C7H4N2O2Se (P21): theory against experiment

Volume. Calculations give 11.55 Å³/atom with r²SCAN+rVV10. Measurements give 12.51 Å³/atom (273 K, diffraction) and 12.51 Å³/atom (273 K, diffraction).